First-principles data

compound  space group  system  method  remark  result  measured
Gd2BiO2  I4/mmm  -  DFT (PBEsol)  -  cell length a 3.873 Å; c 13.48 Å; ρ_calc 9.122 g/cm^3; average nearest-neighbor distance 2.503 Å  a = 3.918 Å (powder)
SbAl4PAs4  #44  -  r2SCAN meta-GGA  -  cell length a 4.025 Å; lattice parameter b 4.029 Å; c 29.95 Å; ρ_calc 3.831 g/cm^3; average nearest-neighbor distance 2.473 Å; shortest bond length from Sb to its first coordination sphere 2.798 Å  -
HfAlGe  #63  -  r2SCAN meta-GGA  -  cell length a 3.842 Å; lattice parameter b 14.44 Å; c 3.821 Å; ρ_calc 8.711 g/cm^3; average nearest-neighbor distance 2.720 Å; shortest bond length from Hf to its first coordination sphere 2.725 Å  -
TlCrF6  #148  -  DFT (PBEsol)  -  cell length a 5.147 Å; c 14.19 Å; ρ_calc 5.669 g/cm^3; average nearest-neighbor distance 1.930 Å  -
Rb3SbBr6  #225  under 3 GPa  r2SCAN meta-GGA  -  cell length a 11.42 Å; ρ_calc 3.822 g/cm^3; average nearest-neighbor distance 3.009 Å; shortest bond length from Br to its first coordination sphere 2.717 Å; maximum distance from Br to its first-shell neighbors 2.717 Å; relative volume change -13.29 %  -
Zn4HgSeTe4  #1  (001) plane strained biaxially by +1.6%  HSE06 hybrid DFT  -  cell length a 6.239 Å; lattice parameter b 7.620 Å; c 7.444 Å; ρ_calc 5.947 g/cm^3; average nearest-neighbor distance 2.606 Å; shortest bond length from Te to its first coordination sphere 2.657 Å  -
Sr2ZrBiO6  #14  -  r2SCAN meta-GGA  -  cell length a 5.879 Å; lattice parameter b 6.000 Å; c 10.22 Å; ρ_calc 6.428 g/cm^3; average nearest-neighbor distance 2.196 Å; β (conventional cell) 125.0 °  -
Cu4In2Sn  #166  -  r2SCAN meta-GGA  -  cell length a 3.258 Å; c 40.06 Å; ρ_calc 8.149 g/cm^3; average nearest-neighbor distance 2.635 Å; shortest bond length from Cu to its first coordination sphere 2.407 Å; maximum distance from Cu to its first-shell neighbors 2.739 Å  -
Cs3NaTe4  #71  uniaxial [001] strain of +0.8%  HSE06 hybrid DFT  -  cell length a 5.847 Å; lattice parameter b 6.584 Å; c 20.76 Å; ρ_calc 3.873 g/cm^3; average nearest-neighbor distance 3.261 Å; shortest bond length from Cs to its first coordination sphere 3.895 Å  -
TaNbCo3Al3  P4mm  +1% biaxial strain in the (001) plane  r2SCAN meta-GGA  -  cell length a 3.883 Å; c 7.335 Å; ρ_calc 7.983 g/cm^3; average nearest-neighbor distance 2.493 Å; shortest bond length from Ta to its first coordination sphere 2.415 Å; maximum distance from Ta to its first-shell neighbors 2.415 Å  -
SrMg2Zn6  #71  -  r2SCAN meta-GGA  -  cell length a 4.159 Å; lattice parameter b 7.159 Å; c 12.30 Å; ρ_calc 4.791 g/cm^3; average nearest-neighbor distance 2.598 Å  -
Ga3N2As  #146  under 1.5 GPa  r2SCAN meta-GGA  -  cell length a 5.976 Å; c 16.96 Å; ρ_calc 5.926 g/cm^3; average nearest-neighbor distance 2.042 Å; shortest bond length from Ga to its first coordination sphere 1.932 Å; maximum distance from Ga to its first-shell neighbors 2.355 Å  -
Hf4PdPtNi2Si4  #6  -  HSE06 hybrid DFT  -  cell length a 7.237 Å; lattice parameter b 4.179 Å; c 7.240 Å; ρ_calc 10.02 g/cm^3; average nearest-neighbor distance 2.514 Å; β (conventional cell) 109.5 °  -
RbPrSe2  #166  -  DFT (PBEsol)  -  cell length a 4.305 Å; c 23.57 Å; ρ_calc 5.063 g/cm^3; average nearest-neighbor distance 3.061 Å; shortest bond length from Se to its first coordination sphere 2.938 Å; maximum distance from Se to its first-shell neighbors 2.938 Å  a = 4.352, c = 23.655 Å (153 K, diffraction)
C6H2B2Cl2S4  #2  under 2 GPa  HSE06+D3  -  cell length a 4.916 Å; lattice parameter b 6.520 Å; c 8.767 Å; ρ_calc 1.985 g/cm^3; average nearest-neighbor distance 1.485 Å; average distance from the S site to its 2 nearest neighbors 1.755 Å  -
PuRuB4  #65  uniaxial [010] strain of +1%  DFT (PBEsol)  not the ground state  cell length a 7.312 Å; lattice parameter b 9.465 Å; c 3.460 Å; ρ_calc 10.77 g/cm^3; average nearest-neighbor distance 1.983 Å; shortest bond length from B to its first coordination sphere 1.744 Å  -